Simulation summary

Q: What does PET-OMat-S (machine-learned potential) give for Cu₂NiSn intermetallic in Amm2 (-1% (001) biaxial strain)?
A: The volume per atom is 13.7 Å³ per atom.
When unstrained Cu2NiSn (Fm-3m) is measured, the volume is 13.26 Å³/atom (diffraction).

Q: What does DFT (r2SCAN) give for GaAlP2 in P3m1?
A: The volume per atom is 20.4 Å³ per atom.

Q: What does PET-MAD-S 1.6 (machine-learned potential) give for SnSi4C5 in I-4m2 (+0.75% biaxial strain in the (100) plane)?
A: The volume per atom is 11.5 Å³ per atom.

Task: estimate the WC result for Ruddlesden-Popper strontium orthotitanate in I4/mmm (under 8 GPa).
Answer: volume per atom 12.8 Å³ per atom
Experimentally, Sr2TiO4 (I4/mmm) at ambient pressure has a volume of 13.58 Å³/atom (diffraction).

Q: What does DFT-PBEsol give for NaNbSe2 in P63/mmc (-1.2% biaxial strain in the (0001) plane)?
A: The volume per atom is 19.6 Å³ per atom.
As measured, unstrained NaNbSe2 (P63/mmc) has a volume of 20.10 Å³/atom (diffraction).

Q: What does DFT-PBE give for hexagonal PbPt?
A: The volume per atom is 23.0 Å³ per atom.
In the lab, it shows a volume of 21.49 Å³/atom (diffraction).

Task: estimate the PBE+U result for AsCoO₄Tl in C2/c.
Answer: volume per atom 18.2 Å³ per atom

Task: estimate the PET-OMAD-S (machine-learned potential) result for SbScSe₃ in Immm (under 4 GPa).
Answer: volume per atom 22.2 Å³ per atom

Q: What does DFT-PBEsol give for AlWMo2 in P2/m (+0.8% biaxial strain in the (100) plane)?
A: The volume per atom is 15.4 Å³ per atom.

Task: estimate the RPBE result for Ba2TiPbO6 in P4/mmm.
Answer: volume per atom 15.3 Å³ per atom

Q: What does rev-vdW-DF2 give for Mo₃ReS₄Te₄ in Pm (+2.4% (001) biaxial strain)?
A: The volume per atom is 21.8 Å³ per atom.

Task: estimate the DFT (LDA) result for Ba₂HfO₈Si₂ in P4bm.
Answer: volume per atom 14.6 Å³ per atom

Task: estimate the DFT-PBE result for Li₂NiMn₃O₈ (lithium nickel manganese oxide) in R3̄m (remark: not the ground state).
Answer: volume per atom 10.0 Å³ per atom

Q: What does PET-MAD-S 1.6 (machine-learned potential) give for ordered Zr₀.₅Ti₀.₅Ge in Amm2 (-2% (001) biaxial strain)?
A: The volume per atom is 17.1 Å³ per atom.

Q: What does PET-MAD-S 1.6 (machine-learned potential) give for NaSi (sodium silicide) in Pm3̄m?
A: The volume per atom is 20.4 Å³ per atom.
In the lab, NaSi (C2/c) shows a volume of 24.23 Å³/atom (293 K, diffraction).

Q: What does PET-OMat-S+D3(BJ) (machine-learned potential) give for KNaNiF₄ (potassium sodium nickel fluoride) in I4mm?
A: The volume per atom is 14.1 Å³ per atom.